DFT results

Within Boltzmann equation in r2SCAN, stannite Cu2ZnSiTe4 in I-42m (temperature: 300) is found to have a mean lattice thermal conductivity at 300 K by the Boltzmann equation in r2SCAN of 8.61 W/(m K), a lattice thermal conductivity in r2SCAN at 300 K in the worst direction of 7.30 W/(m K), a ratio of the best direction's lattice thermal conductivity to the worst's at 300 K by the Boltzmann equation in r2SCAN of 1.26, a mean width of the phonons, as a share of their frequency, at 300 K by the Boltzmann equation in r2SCAN of 1.03 % and a share of the lattice thermal conductivity that is tunnelling between modes at 300 K by the Boltzmann equation in r2SCAN of 1.36 %.
Within Boltzmann equation in r2SCAN, Sc2InO (scandium indium oxide) in P63/mmc (temperature: 300, grain: 20) (remark: without scattering by electrons; metallic, and in good metals electrons carry most of the heat; the lattice part leaves out scattering by electrons, so may be too high) is found to have a mean lattice thermal conductivity at 300 K by the Boltzmann equation in r2SCAN of 9.96 W/(m K), a lattice thermal conductivity in its worst direction at 300 K by the Boltzmann equation in r2SCAN of 7.25 W/(m K), a ratio of the best direction's lattice thermal conductivity to the worst's at 300 K by the Boltzmann equation in r2SCAN of 1.56 and a mean lattice thermal conductivity in r2SCAN at 300 K in grains of 20 nm of 4.23 W/(m K).
La4Rh2Br3 in P-3m1 was studied in Boltzmann equation in r2SCAN+D4 (remark: without scattering by electrons; metallic, and in good metals electrons carry most of the heat; the lattice part leaves out scattering by electrons, so may be too high), where its mean lattice thermal conductivity at 300 K by the Boltzmann equation in r2SCAN equals 1.76 W/(m K), its lattice thermal conductivity in r2SCAN with dispersion forces at 300 K in the worst direction equals 0.321 W/(m K) and its ratio of the best direction's lattice thermal conductivity to the worst's at 300 K by the Boltzmann equation in r2SCAN equals 7.73.
Within Boltzmann equation in r2SCAN, MgCd3S4 in Pmn21 (temperature: 300) is found to have a mean lattice thermal conductivity at 300 K by the Boltzmann equation in r2SCAN of 6.96 W/(m K), a lattice thermal conductivity in r2SCAN at 300 K in the worst direction of 6.68 W/(m K), a ratio of the best direction's lattice thermal conductivity to the worst's at 300 K by the Boltzmann equation in r2SCAN of 1.10, a mean width of the phonons, as a share of their frequency, at 300 K by the Boltzmann equation in r2SCAN of 1.40 % and a share of the lattice thermal conductivity that is tunnelling between modes at 300 K by the Boltzmann equation in r2SCAN of 2.00 %.
MgMnTe2 (magnesium manganese telluride) in I-42d (temperature: 300) was studied in Boltzmann equation in r2SCAN (remark: without scattering by spins), where its mean lattice thermal conductivity at 300 K by the Boltzmann equation in r2SCAN equals 12.17 W/(m K), its lattice thermal conductivity in its worst direction at 300 K by the Boltzmann equation in r2SCAN equals 11.89 W/(m K) and its ratio of the best direction's lattice thermal conductivity to the worst's at 300 K by the Boltzmann equation in r2SCAN equals 1.04.
LaZnSbO in P4/nmm (temperature: 300) was studied in Boltzmann equation in r2SCAN, where its mean lattice thermal conductivity at 300 K by the Boltzmann equation in r2SCAN equals 3.64 W/(m K), its lattice thermal conductivity in its worst direction at 300 K by the Boltzmann equation in r2SCAN equals 1.41 W/(m K), its ratio of the best direction's lattice thermal conductivity to the worst's at 300 K by the Boltzmann equation in r2SCAN equals 3.36, its mean width of the phonons, as a share of their frequency, in r2SCAN at 300 K equals 2.5 % and its share of the lattice thermal conductivity that is tunnelling between modes at 300 K by the Boltzmann equation in r2SCAN equals 3.44 %.
BaMg2Ga2N4 (barium magnesium gallium nitride) in P4/m (temperature: 300, grain: 20) was studied in Boltzmann equation in r2SCAN, where its mean lattice thermal conductivity at 300 K by the Boltzmann equation in r2SCAN equals 7.82 W/(m K), its lattice thermal conductivity in its worst direction at 300 K by the Boltzmann equation in r2SCAN equals 5.57 W/(m K), its ratio of the best direction's lattice thermal conductivity to the worst's at 300 K by the Boltzmann equation in r2SCAN equals 2.21, its mean width of the phonons, as a share of their frequency, at 300 K by the Boltzmann equation in r2SCAN equals 1.37 %, its share of the lattice thermal conductivity that is tunnelling between modes at 300 K by the Boltzmann equation in r2SCAN equals 3.63 % and its mean lattice thermal conductivity in r2SCAN at 300 K in grains of 20 nm equals 3.07 W/(m K).
Within Boltzmann equation in r2SCAN, Ca2PtO4 in Pbam (temperature: 300, grain: 20) is found to have a mean lattice thermal conductivity at 300 K by the Boltzmann equation in r2SCAN of 16.60 W/(m K), a lattice thermal conductivity in its worst direction at 300 K by the Boltzmann equation in r2SCAN of 8.44 W/(m K), a ratio of the best direction's lattice thermal conductivity to the worst's at 300 K by the Boltzmann equation in r2SCAN of 3.55, a mean width of the phonons, as a share of their frequency, at 300 K by the Boltzmann equation in r2SCAN of 1.15 %, a share of the lattice thermal conductivity that is tunnelling between modes at 300 K by the Boltzmann equation in r2SCAN of 1.78 % and a mean lattice thermal conductivity in r2SCAN at 300 K in grains of 20 nm of 6.12 W/(m K).
Within Boltzmann equation in r2SCAN, wurtz-stannite AgCd2GaS4 is found to have a mean lattice thermal conductivity at 300 K by the Boltzmann equation in r2SCAN of 1.98 W/(m K), a lattice thermal conductivity in its worst direction at 300 K by the Boltzmann equation in r2SCAN of 1.85 W/(m K), a ratio of the best direction's lattice thermal conductivity to the worst's at 300 K by the Boltzmann equation in r2SCAN of 1.11, a mean width of the phonons, as a share of their frequency, at 300 K by the Boltzmann equation in r2SCAN of 2.20 % and a share of the lattice thermal conductivity that is tunnelling between modes at 300 K by the Boltzmann equation in r2SCAN of 5.19 %.
Ge2Te3 in R-3m (temperature: 300) was studied in Boltzmann equation in r2SCAN+rVV10 (remark: without scattering by electrons; metallic, and in good metals electrons carry most of the heat; the lattice part leaves out scattering by electrons, so may be too high), where its mean lattice thermal conductivity at 300 K by the Boltzmann equation in r2SCAN equals 1.88 W/(m K), its lattice thermal conductivity in its worst direction at 300 K by the Boltzmann equation in r2SCAN equals 0.67 W/(m K) and its ratio of the lattice thermal conductivity in r2SCAN with dispersion forces at 300 K in the best direction to that in the worst equals 3.71.
AgZnGaTe3 (silver zinc gallium telluride) in I-42d (temperature: 300) was studied in Boltzmann equation in r2SCAN, where its mean lattice thermal conductivity at 300 K by the Boltzmann equation in r2SCAN equals 2.65 W/(m K), its lattice thermal conductivity in r2SCAN at 300 K in the worst direction equals 2.27 W/(m K), its ratio of the best direction's lattice thermal conductivity to the worst's at 300 K by the Boltzmann equation in r2SCAN equals 1.25 and its mean width of the phonons, as a share of their frequency, at 300 K by the Boltzmann equation in r2SCAN equals 2.02 %.
Sc3InS6 (scandium indium sulfide) in C2 (temperature: 300) was studied in Boltzmann equation in r2SCAN, where its mean lattice thermal conductivity at 300 K by the Boltzmann equation in r2SCAN equals 2.05 W/(m K), its lattice thermal conductivity in its worst direction at 300 K by the Boltzmann equation in r2SCAN equals 1.60 W/(m K), its ratio of the best direction's lattice thermal conductivity to the worst's at 300 K by the Boltzmann equation in r2SCAN equals 1.58, its mean width of the phonons, as a share of their frequency, in r2SCAN at 300 K equals 2.3 % and its share of the lattice thermal conductivity that is tunnelling between modes in r2SCAN at 300 K equals 15.79 %.
BiRhTe (bismuth rhodium telluride) in Pca21 (temperature: 300) was studied in Boltzmann equation in r2SCAN+rVV10 (remark: without scattering by electrons), where its mean lattice thermal conductivity at 300 K by the Boltzmann equation in r2SCAN equals 10.50 W/(m K), its lattice thermal conductivity in its worst direction at 300 K by the Boltzmann equation in r2SCAN equals 10.12 W/(m K) and its ratio of the best direction's lattice thermal conductivity to the worst's at 300 K by the Boltzmann equation in r2SCAN equals 1.07.
Within Boltzmann equation in r2SCAN, Sr3Ag2O5 (strontium silver oxide) in I-4m2 (temperature: 300) (remark: without scattering by electrons; metallic, and in good metals electrons carry most of the heat; the lattice part leaves out scattering by electrons, so may be too high) is found to have a mean lattice thermal conductivity at 300 K by the Boltzmann equation in r2SCAN of 3.22 W/(m K), a lattice thermal conductivity in r2SCAN at 300 K in the worst direction of 1.47 W/(m K) and a ratio of the best direction's lattice thermal conductivity to the worst's at 300 K by the Boltzmann equation in r2SCAN of 2.77.
Within Boltzmann equation in r2SCAN+rVV10, Mg2CdTe3 (magnesium cadmium telluride) in Imm2 (temperature: 300) is found to have a mean lattice thermal conductivity at 300 K by the Boltzmann equation in r2SCAN of 5.43 W/(m K), a lattice thermal conductivity in r2SCAN with dispersion forces at 300 K in the worst direction of 4.92 W/(m K), a ratio of the lattice thermal conductivity in r2SCAN with dispersion forces at 300 K in the best direction to that in the worst of 1.27, a mean width of the phonons, as a share of their frequency, in r2SCAN with dispersion forces at 300 K of 1.2 % and a share of the lattice thermal conductivity that is tunnelling between modes at 300 K by the Boltzmann equation in r2SCAN of 1.01 %.
zinc-blende GaP in F-43m (temperature: 300, grain: 1) was studied in Boltzmann equation in r2SCAN, where its mean lattice thermal conductivity at 300 K by the Boltzmann equation in r2SCAN equals 101.93 W/(m K), its lattice thermal conductivity in its worst direction at 300 K by the Boltzmann equation in r2SCAN equals 101.93 W/(m K), its ratio of the best direction's lattice thermal conductivity to the worst's at 300 K by the Boltzmann equation in r2SCAN equals 1.00, its mean width of the phonons, as a share of their frequency, at 300 K by the Boltzmann equation in r2SCAN equals 0.59 %, its share of the lattice thermal conductivity that is tunnelling between modes at 300 K by the Boltzmann equation in r2SCAN equals 0.40 % and its mean lattice thermal conductivity in grains of 1 nm at 300 K by the Boltzmann equation in r2SCAN equals 0.770 W/(m K). Experiment gives it a thermal conductivity of 110 W/(m K) (298 K, undoped).
BeSnP2 (beryllium tin phosphide) in I-42d (temperature: 300) was studied in Boltzmann equation in r2SCAN+rVV10, where its mean lattice thermal conductivity at 300 K by the Boltzmann equation in r2SCAN equals 35.26 W/(m K), its lattice thermal conductivity in its worst direction at 300 K by the Boltzmann equation in r2SCAN equals 32.55 W/(m K), its ratio of the best direction's lattice thermal conductivity to the worst's at 300 K by the Boltzmann equation in r2SCAN equals 1.13, its mean width of the phonons, as a share of their frequency, at 300 K by the Boltzmann equation in r2SCAN equals 0.29 % and its share of the lattice thermal conductivity that is tunnelling between modes at 300 K by the Boltzmann equation in r2SCAN equals 0.37 %.
Cd3ZnSe4 in P-43m (temperature: 300, grain: 1) was studied in Boltzmann equation in r2SCAN, where its mean lattice thermal conductivity at 300 K by the Boltzmann equation in r2SCAN equals 5.77 W/(m K), its lattice thermal conductivity in its worst direction at 300 K by the Boltzmann equation in r2SCAN equals 5.77 W/(m K), its ratio of the best direction's lattice thermal conductivity to the worst's at 300 K by the Boltzmann equation in r2SCAN equals 1.00, its mean width of the phonons, as a share of their frequency, at 300 K by the Boltzmann equation in r2SCAN equals 2.35 %, its share of the lattice thermal conductivity that is tunnelling between modes at 300 K by the Boltzmann equation in r2SCAN equals 2.63 % and its mean lattice thermal conductivity in grains of 1 nm at 300 K by the Boltzmann equation in r2SCAN equals 0.341 W/(m K).
AgInSiTe4 in I-4 (temperature: 300) was studied in Boltzmann equation in r2SCAN+rVV10, where its mean lattice thermal conductivity at 300 K by the Boltzmann equation in r2SCAN equals 1.92 W/(m K), its lattice thermal conductivity in its worst direction at 300 K by the Boltzmann equation in r2SCAN equals 1.76 W/(m K), its ratio of the best direction's lattice thermal conductivity to the worst's at 300 K by the Boltzmann equation in r2SCAN equals 1.27 and its mean width of the phonons, as a share of their frequency, in r2SCAN with dispersion forces at 300 K equals 1.7 %.
Within Boltzmann equation in r2SCAN+rVV10, AgZnInSe3 (silver zinc indium selenide) in C2221 (temperature: 300) is found to have a mean lattice thermal conductivity at 300 K by the Boltzmann equation in r2SCAN of 0.88 W/(m K), a lattice thermal conductivity in its worst direction at 300 K by the Boltzmann equation in r2SCAN of 0.73 W/(m K), a ratio of the best direction's lattice thermal conductivity to the worst's at 300 K by the Boltzmann equation in r2SCAN of 1.39, a mean width of the phonons, as a share of their frequency, in r2SCAN with dispersion forces at 300 K of 4.5 % and a share of the lattice thermal conductivity that is tunnelling between modes in r2SCAN with dispersion forces at 300 K of 17.15 %.
ZrSi2O6 in C2/c (temperature: 300) was studied in Boltzmann equation in r2SCAN, where its mean lattice thermal conductivity at 300 K by the Boltzmann equation in r2SCAN equals 3.13 W/(m K), its lattice thermal conductivity in r2SCAN at 300 K in the worst direction equals 2.56 W/(m K), its ratio of the best direction's lattice thermal conductivity to the worst's at 300 K by the Boltzmann equation in r2SCAN equals 1.54, its mean width of the phonons, as a share of their frequency, at 300 K by the Boltzmann equation in r2SCAN equals 2.55 % and its share of the lattice thermal conductivity that is tunnelling between modes at 300 K by the Boltzmann equation in r2SCAN equals 16.28 %.
Within Boltzmann equation in r2SCAN, La2N2S in C2/m (temperature: 300) is found to have a mean lattice thermal conductivity at 300 K by the Boltzmann equation in r2SCAN of 6.21 W/(m K), a lattice thermal conductivity in r2SCAN at 300 K in the worst direction of 4.50 W/(m K), a ratio of the lattice thermal conductivity in r2SCAN at 300 K in the best direction to that in the worst of 1.6, a mean width of the phonons, as a share of their frequency, in r2SCAN at 300 K of 1.8 % and a share of the lattice thermal conductivity that is tunnelling between modes at 300 K by the Boltzmann equation in r2SCAN of 1.87 %.
Within Boltzmann equation in r2SCAN, ordered Ge0.5Si0.5O2 in P3121 (temperature: 300) is found to have a mean lattice thermal conductivity at 300 K by the Boltzmann equation in r2SCAN of 6.27 W/(m K), a lattice thermal conductivity in r2SCAN at 300 K in the worst direction of 4.78 W/(m K), a ratio of the lattice thermal conductivity in r2SCAN at 300 K in the best direction to that in the worst of 1.93, a mean width of the phonons, as a share of their frequency, in r2SCAN at 300 K of 1.5 % and a share of the lattice thermal conductivity that is tunnelling between modes at 300 K by the Boltzmann equation in r2SCAN of 5.83 %.
chalcopyrite CuGaS2 in I-42d (temperature: 300) was studied in Boltzmann equation in r2SCAN+rVV10, where its mean lattice thermal conductivity at 300 K by the Boltzmann equation in r2SCAN equals 12.48 W/(m K), its lattice thermal conductivity in its worst direction at 300 K by the Boltzmann equation in r2SCAN equals 11.97 W/(m K), its ratio of the best direction's lattice thermal conductivity to the worst's at 300 K by the Boltzmann equation in r2SCAN equals 1.13, its mean width of the phonons, as a share of their frequency, at 300 K by the Boltzmann equation in r2SCAN equals 2.24 % and its share of the lattice thermal conductivity that is tunnelling between modes at 300 K by the Boltzmann equation in r2SCAN equals 1.34 %. In the lab, it shows a thermal conductivity of 9.3 W/(m K) (295 K).
Within Boltzmann equation in r2SCAN, InAl2P3 (indium aluminum phosphide) in Cmc21 (temperature: 300) is found to have a mean lattice thermal conductivity at 300 K by the Boltzmann equation in r2SCAN of 27.33 W/(m K), a lattice thermal conductivity in r2SCAN at 300 K in the worst direction of 26.2 W/(m K), a ratio of the best direction's lattice thermal conductivity to the worst's at 300 K by the Boltzmann equation in r2SCAN of 1.10, a mean width of the phonons, as a share of their frequency, at 300 K by the Boltzmann equation in r2SCAN of 0.50 % and a share of the lattice thermal conductivity that is tunnelling between modes at 300 K by the Boltzmann equation in r2SCAN of 0.00 %.
HgCd4Ga2Se8 in I-4m2 (temperature: 300) was studied in Boltzmann equation in r2SCAN+rVV10, where its mean lattice thermal conductivity at 300 K by the Boltzmann equation in r2SCAN equals 1.75 W/(m K), its lattice thermal conductivity in its worst direction at 300 K by the Boltzmann equation in r2SCAN equals 1.64 W/(m K), its ratio of the best direction's lattice thermal conductivity to the worst's at 300 K by the Boltzmann equation in r2SCAN equals 1.21, its mean width of the phonons, as a share of their frequency, at 300 K by the Boltzmann equation in r2SCAN equals 2.54 % and its share of the lattice thermal conductivity that is tunnelling between modes at 300 K by the Boltzmann equation in r2SCAN equals 6.85 %.
ordered Cd0.2Zn0.8Te in I-4 (temperature: 300) was studied in Boltzmann equation in r2SCAN+rVV10, where its mean lattice thermal conductivity at 300 K by the Boltzmann equation in r2SCAN equals 8.12 W/(m K), its lattice thermal conductivity in its worst direction at 300 K by the Boltzmann equation in r2SCAN equals 7.72 W/(m K), its ratio of the best direction's lattice thermal conductivity to the worst's at 300 K by the Boltzmann equation in r2SCAN equals 1.08 and its mean width of the phonons, as a share of their frequency, in r2SCAN with dispersion forces at 300 K equals 1.1 %.
Within Boltzmann equation in r2SCAN, κ-aluminum oxide (temperature: 300, grain: 20) is found to have a mean lattice thermal conductivity at 300 K by the Boltzmann equation in r2SCAN of 8.29 W/(m K), a lattice thermal conductivity in its worst direction at 300 K by the Boltzmann equation in r2SCAN of 6.56 W/(m K), a ratio of the best direction's lattice thermal conductivity to the worst's at 300 K by the Boltzmann equation in r2SCAN of 1.55, a mean width of the phonons, as a share of their frequency, at 300 K by the Boltzmann equation in r2SCAN of 1.32 %, a share of the lattice thermal conductivity that is tunnelling between modes at 300 K by the Boltzmann equation in r2SCAN of 13.49 % and a mean lattice thermal conductivity in r2SCAN at 300 K in grains of 20 nm of 4.26 W/(m K). In the lab, Al2O3 (R-3c) shows a thermal conductivity of 29 W/(m K) (99% alumina).
Within Boltzmann equation in r2SCAN, La3Mg2TaO9 (lanthanum magnesium tantalum oxide) in P21/c (temperature: 300) is found to have a mean lattice thermal conductivity at 300 K by the Boltzmann equation in r2SCAN of 2.76 W/(m K), a mean width of the phonons, as a share of their frequency, at 300 K by the Boltzmann equation in r2SCAN of 2.82 % and a share of the lattice thermal conductivity that is tunnelling between modes at 300 K by the Boltzmann equation in r2SCAN of 25.00 %.
Zn2BeO3 (zinc beryllium oxide) in Cmc21 (temperature: 300) was studied in Boltzmann equation in r2SCAN+rVV10, where its mean lattice thermal conductivity at 300 K by the Boltzmann equation in r2SCAN equals 20.84 W/(m K), its lattice thermal conductivity in its worst direction at 300 K by the Boltzmann equation in r2SCAN equals 18.86 W/(m K), its ratio of the best direction's lattice thermal conductivity to the worst's at 300 K by the Boltzmann equation in r2SCAN equals 1.19, its mean width of the phonons, as a share of their frequency, at 300 K by the Boltzmann equation in r2SCAN equals 0.92 % and its share of the lattice thermal conductivity that is tunnelling between modes at 300 K by the Boltzmann equation in r2SCAN equals 1.11 %.
Within Boltzmann equation in r2SCAN, Zn5In2Te8 (zinc indium telluride) in C2 (temperature: 300, grain: 20) is found to have a mean lattice thermal conductivity at 300 K by the Boltzmann equation in r2SCAN of 4.43 W/(m K), a lattice thermal conductivity in its worst direction at 300 K by the Boltzmann equation in r2SCAN of 3.39 W/(m K), a ratio of the best direction's lattice thermal conductivity to the worst's at 300 K by the Boltzmann equation in r2SCAN of 1.52, a mean width of the phonons, as a share of their frequency, at 300 K by the Boltzmann equation in r2SCAN of 1.01 %, a share of the lattice thermal conductivity that is tunnelling between modes at 300 K by the Boltzmann equation in r2SCAN of 2.34 % and a mean lattice thermal conductivity in r2SCAN at 300 K in grains of 20 nm of 1.19 W/(m K).
Within Boltzmann equation in r2SCAN, Mg2Ge3O8 in P4332 (temperature: 300) is found to have a mean lattice thermal conductivity at 300 K by the Boltzmann equation in r2SCAN of 12.28 W/(m K), a lattice thermal conductivity in its worst direction at 300 K by the Boltzmann equation in r2SCAN of 12.28 W/(m K), a ratio of the best direction's lattice thermal conductivity to the worst's at 300 K by the Boltzmann equation in r2SCAN of 1.00, a mean width of the phonons, as a share of their frequency, in r2SCAN at 300 K of 1.3 % and a share of the lattice thermal conductivity that is tunnelling between modes at 300 K by the Boltzmann equation in r2SCAN of 5.31 %.